{"compound": "Mo₁₅Nb", "space_group": "No. 221", "method": "r²SCAN+SOC", "volume per atom [Å³ per atom]": 15.8}
{"compound": "Y₄N₃", "space_group": "No. 166", "system": "P = 4 GPa", "method": "r2SCAN meta-GGA", "volume per atom [Å³ per atom]": 16.8}
{"compound": "Al2PAs", "space_group": "Pmn21", "system": "-1.2% uniaxial strain along [010]", "method": "MACE-MPA-0 (machine-learned potential)", "volume per atom [Å³ per atom]": 22.0}
{"compound": "Co₅RuW₂", "space_group": "No. 38", "system": "under uniaxial strain of +1.5% in the [010] direction", "method": "DFT (PBEsol)", "volume per atom [Å³ per atom]": 11.7}
{"compound": "PdRb₂H₆", "space_group": "No. 225", "system": "(001) plane strained biaxially by -0.5%", "method": "HSE06 hybrid DFT", "volume per atom [Å³ per atom]": 17.4}
{"compound": "copper germanium telluride (Cu₂GeTe₃)", "space_group": "No. 44", "method": "DFT-LDA", "volume per atom [Å³ per atom]": 26.2}
{"compound": "tetrafluorobenzene (C₆H₂F₄)", "space_group": "No. 14", "system": "P = 2 GPa", "measured": "C6H2F4 (P21/c) at ambient pressure: volume 11.81 Å³/atom (173 K, diffraction)", "method": "r²SCAN+rVV10", "volume per atom [Å³ per atom]": 9.6}
{"compound": "TaWS5", "space_group": "C2/c", "system": "at 1.5 GPa", "method": "r2SCAN meta-GGA", "volume per atom [Å³ per atom]": 21.1}
{"compound": "ZrHfSi₂", "space_group": "No. 123", "method": "DFT (PBEsol)", "volume per atom [Å³ per atom]": 18.8}
{"compound": "InNiMg₅", "space_group": "No. 123", "system": "(001) plane strained biaxially by -1.5%", "method": "r2SCAN meta-GGA", "volume per atom [Å³ per atom]": 20.1}
{"compound": "Ga₃NP₂", "space_group": "No. 156", "method": "r2SCAN meta-GGA", "volume per atom [Å³ per atom]": 17.2}
{"compound": "RuLiSrBaO₆", "space_group": "No. 216", "method": "OFR2", "volume per atom [Å³ per atom]": 12.2}
{"compound": "V3MnO8", "space_group": "Cm", "method": "r2SCAN meta-GGA", "volume per atom [Å³ per atom]": 11.3}
{"compound": "PbInZn₄Hf₆", "space_group": "No. 139", "system": "(001) plane strained biaxially by +1%", "method": "DFT (PBEsol)", "volume per atom [Å³ per atom]": 18.9}
{"compound": "MgNa₄Si₂Se₆", "space_group": "No. 5", "system": "under uniaxial strain of -2% in the [100] direction", "method": "HSE06 hybrid DFT", "volume per atom [Å³ per atom]": 23.4}
{"compound": "Ta4VMo", "space_group": "Amm2", "method": "MACE-MPA-0 (machine-learned potential)", "volume per atom [Å³ per atom]": 17.0}
{"compound": "InSc₂S", "space_group": "No. 166", "method": "DFT-LDA", "volume per atom [Å³ per atom]": 19.6}
{"compound": "Sn₃SeS₃Te₂", "space_group": "No. 156", "method": "r²SCAN+D3(BJ)", "volume per atom [Å³ per atom]": 26.5}
{"compound": "Co₆W₇", "space_group": "No. 166", "system": "(101̄0) plane strained biaxially by +1.2%", "method": "r2SCAN meta-GGA", "volume per atom [Å³ per atom]": 13.2}
{"compound": "tungsten digermanide (WGe₂)", "space_group": "No. 139", "system": "(001) plane strained biaxially by +2.4%", "method": "r2SCAN meta-GGA", "volume per atom [Å³ per atom]": 15.6}
{"compound": "Bi₂BaO₄", "space_group": "No. 166", "method": "r²SCAN+D4", "volume per atom [Å³ per atom]": 20.4}
{"compound": "PdCo₂SiO₄", "space_group": "No. 42", "method": "HSE06 hybrid DFT", "volume per atom [Å³ per atom]": 11.9}
{"compound": "Co₂Y₄Mg₃", "space_group": "No. 10", "system": "under uniaxial strain of -1.5% in the [100] direction", "method": "r2SCAN meta-GGA", "volume per atom [Å³ per atom]": 23.8}
{"compound": "silver zinc tin sulfide (Ag₂ZnSnS₄)", "space_group": "No. 121", "method": "r2SCAN meta-GGA", "volume per atom [Å³ per atom]": 22.9}
{"compound": "CFN", "space_group": "No. 59", "system": "P = 1.5 GPa", "method": "rVV10", "volume per atom [Å³ per atom]": 14.2}
{"compound": "Al₃Sc₆Cd₂Mg", "space_group": "No. 12", "method": "r2SCAN meta-GGA", "volume per atom [Å³ per atom]": 20.7}
{"compound": "Mn₄BeMgSe₆", "space_group": "No. 156", "method": "DFT (PBEsol)", "volume per atom [Å³ per atom]": 23.6}
{"compound": "NbMg₃O₄", "space_group": "No. 65", "method": "SevenNet-0 (machine-learned potential)", "volume per atom [Å³ per atom]": 10.2}
{"compound": "In₂YNaI₆", "space_group": "No. 146", "method": "PET-OMat-S (machine-learned potential)", "volume per atom [Å³ per atom]": 44.7}
{"compound": "strontium hexafluoroplumbate (SrPbF₆)", "space_group": "No. 148", "measured": "SrPbF6 (P42/mmc): volume 15.20 Å³/atom (diffraction)", "method": "optPBE-vdW", "volume per atom [Å³ per atom]": 14.2}
{"compound": "Cd₃PbSe₂S₂", "space_group": "No. 1", "system": "P1 configuration, 50% heteroatomic pairs", "method": "DFT (PBEsol)", "volume per atom [Å³ per atom]": 26.4}
{"compound": "fluorite neptunium dioxide", "measured": "volume 13.37 Å³/atom (diffraction)", "method": "HSEsol", "volume per atom [Å³ per atom]": 12.9}